BaAuGa3 (I4mm) was studied in DFT-LDA, where its formation energy equals -0.58 eV/atom. Within BLYP, W2CrSi2C5 (P3m1) (remark: doubtful: it includes the strain energy of another functional's geometry) is found to have a formation energy of 0.18 eV/atom. Within PET-OMat-S (machine-learned potential), antiperovskite Ti3AlC is found to have a formation energy of -0.62 eV/atom. ZrV3Ru4 (Im-3m) was studied in r2SCAN meta-GGA, where its formation energy equals -0.33 eV/atom. H2CdO2 (Cm) was studied in DFT (PBEsol), where its formation energy equals -1.10 eV/atom. Experimentally, H2CdO2 (P-3m1) has a formation enthalpy of -561.1 kJ/mol (at 298 K). Within DFT-LDA, Ti2HfBi (P4/mmm) is found to have a formation energy of -0.18 eV/atom. TiVCr4 (F-43m) was studied in DFT-LDA, where its formation energy equals -0.04 eV/atom. MgCd3Zn2Se6 (P3m1) was studied in r2SCAN meta-GGA, where its formation energy equals -0.88 eV/atom. B4PAsSb2 (R3m) was studied in r2SCAN meta-GGA, where its formation energy equals 0.13 eV/atom. Ta2O5 (Cmmm) was studied in DFT (PBEsol), where its formation energy equals -2.88 eV/atom. Experiment gives Ta2O5 (phase not stated) a formation enthalpy of -2060 kJ/mol. Nb2Ru (P-3m1) was studied in DFT (PBEsol), where its formation energy equals -0.23 eV/atom. BaCaBiTaO6 (R3) was studied in r2SCAN meta-GGA, where its formation energy equals -2.75 eV/atom. PdIn4Sb (C2/m) was studied in HSE06 hybrid DFT (remark: doubtful: it includes the strain energy of another functional's geometry), where its formation energy equals -0.10 eV/atom. Within r²SCAN+SOC, BaMgPd2Al2 (P-3m1) is found to have a formation energy of -0.66 eV/atom. Within r²SCAN+D3(BJ)-ATM, AgCuAl2Se4 (I-42m) is found to have a formation energy of -0.70 eV/atom. Within revTPSS, BaSr2V2O8 (R3m) is found to have a formation energy of -2.82 eV/atom. Within AM05, Sc3ZnIn3Si2 (P-62m) is found to have a formation energy of -0.42 eV/atom. Cd4S2SeTe (Amm2) was studied in DFT (PBEsol), where its formation energy equals -0.53 eV/atom. Within DFT-LDA, Y2C3N6 (C2/m) (remark: doubtful: it includes the strain energy of another functional's geometry) is found to have a formation energy of -1.00 eV/atom. orthorhombic VIr was studied in HSE06 hybrid DFT (remark: doubtful: it includes the strain energy of another functional's geometry), where its formation energy equals -0.72 eV/atom. Within HSE06 hybrid DFT, Cs4Pt2S2TeSe (Cm) is found to have a formation energy of -1.01 eV/atom. TiMoCu (P4/nmm) was studied in HSE06 hybrid DFT, where its formation energy equals -0.15 eV/atom. NbRuC (P3m1) was studied in DFT (PBEsol), where its formation energy equals -0.11 eV/atom. Within r²SCAN+rVV10, ZrW2SSe5 (Cm) is found to have a formation energy of -0.83 eV/atom. Ti3RuCu4 (P4/mmm) was studied in MACE-MPA-0 (machine-learned potential), where its formation energy equals -0.26 eV/atom. Ca4Zn3HgAs4 (P1) was studied in DFT (PBEsol), where its formation energy equals -0.75 eV/atom. Within MACE-MPA-0 (machine-learned potential), Ru3Cu2Al5 (P2/m) is found to have a formation energy of -0.58 eV/atom. Within DFT (PBEsol), ordered TaSb0.25As1.75 (P1) is found to have a formation energy of -0.47 eV/atom. Within PET-MAD-S 1.6 (machine-learned potential), MoVB4 (P6/mmm) is found to have a formation energy of -0.54 eV/atom. Within DFT-LDA, MoHgInF6 (P312) (remark: doubtful: it relaxed to a cell whose proportions differ from the given one's by over 8%) is found to have a formation energy of -2.09 eV/atom. K2Na2PbO4 (C2/m) was studied in DFT-LDA (remark: doubtful: it includes the strain energy of another functional's geometry), where its formation energy equals -1.49 eV/atom. Within WC, BeMg3Te3S (Cm) (remark: doubtful: it includes the strain energy of another functional's geometry) is found to have a formation energy of -0.83 eV/atom.